Simulation summary

rev-vdW-DF2 predicts that FeC6Ge2N6 (P-3) (remark: doubtful: the cell's symmetry or starting geometry may have kept it from a lower structure) has a volume of 16.0 Å3/atom.
r2SCAN+D3(BJ) predicts that C12H4F4Cl2O2 (P-1) has a wavenumber of the lowest-lying optical phonon at the Brillouin zone centre (negative if imaginary) of 33.92 cm-1.
DFT-PBEsol predicts that Sc3GaO (scandium gallium oxide) (C2/c) (remark: without LO-TO splitting) has a highest optical phonon frequency at Γ of 496 cm-1.
DFT-PBEsol predicts that CsBaH3 (cesium barium hydride) (Pm-3m) has an average electron effective mass of 0.48 m₀.
DFT-r2SCAN predicts that AlSb2GaN4 (I-4) has an optical reflectance for 589 nm light of 33.53 %, a real part of the complex refractive index at 589 nm of 1.881, an extinction coefficient at 589 nm of 1.737, a real part of the complex refractive index at 193 nm of 1.599 and an extinction coefficient at 193 nm of 1.937.
CHGNet 0.3.0 (machine-learned potential) gives Ag4TeS5 (I4/m) (at 2.5 GPa) a volume of 19.3 Å3/atom.
vdW-DF-cx gives Sn2Cd3S3Se2 (R3m) a computed lowest direct bandgap of 0.868 eV.
DFT-PBEsol gives CuFeBr2I2 (P1) a computed band gap Eg of 0.44 eV.
DFT-PBEsol predicts that Ti2MnFeNi2Al2 (P-4m2) has a computed band gap Eg of 0.00 eV.
DFT-r2SCAN gives BaSrCaFeO6 (F-43m) a volume of 13.5 Å3/atom.
HSE06+D3(BJ) predicts that AsOF (P21) (started as P21) has a formation enthalpy of -1.64 eV atom⁻¹.
HSE12 gives Ge3SeTe2 (Pmmn) a computed lowest direct bandgap of 0.851 eV.
SevenNet-0 (machine-learned potential) predicts that LiMnN (lithium manganese nitride) (Pmn21) (remark: doubtful: it relaxed to a cell whose proportions differ from the given one's by over 8%) has a volume of 9.6 Å3/atom.
rMS-RPBEl gives In4N2PAs (Pmm2) (at 4.5 GPa) a volume of 20.2 Å3/atom.
r2SCANh gives Li3PO4 (I-42m) a computed lowest direct bandgap of 8.483 eV. Experiment gives Li3PO4 (Pnma) an optical gap of 8.16 eV (single crystal, 293 K, optical absorption edge at K = 100 cm-1).
r2SCAN+rVV10 gives PtPd2Te3Se3 (R3) an average DOS within approximately ±0.2 eV of the Fermi level of 0.406 states/eV per atom.
AM05 gives Cd2SnSSe2 (P-3m1) a wavenumber of the lowest-lying optical phonon at the Brillouin zone centre (negative if imaginary) of 70.73 cm-1.
PET-OMAD-S+D3(BJ) (machine-learned potential) gives Be3ZnTe3S (Imm2) (Cm order with 42% unlike pairs) a vt (polycrystal) of 2.687 km/s and a Debye temperature (elastic) of 324.5 K.
DFT-PBEsol gives Zr2RuSi2 (zirconium ruthenium silicide) (Immm) a volume of 16.4 Å3/atom.
MACE-MPA-0 (machine-learned potential) predicts that SnZnSSe (P2/m) has a shear modulus (VRH average) of 15.02 GPa, an E_VRH of 41.67 GPa, a Poisson's ratio νH in the Hill approximation of 0.387, a polycrystalline longitudinal sound velocity of 3.830 km/s, a vt (polycrystal) of 1.646 km/s and a Debye temperature (elastic) of 197.3 K.
DFT-r2SCAN gives CaAgCl6 (calcium silver chloride) (R-3m) an average DOS within approximately ±0.2 eV of the Fermi level of 0.259 states/eV per atom.
DFT-r2SCAN gives CdHgO2 (P4/nmm) a volume of 13.7 Å3/atom. In experiments on CdHgO2 (C2/m), the volume is 15.04 Å³/atom (diffraction).
PET-OMat-S (machine-learned potential) gives intermetallic Ti4Mo3 (C2/m) a volume of 16.2 Å3/atom.
RS-DDH gives BaSiBr6 (Fm-3m) a computed lowest direct bandgap of 4.067 eV.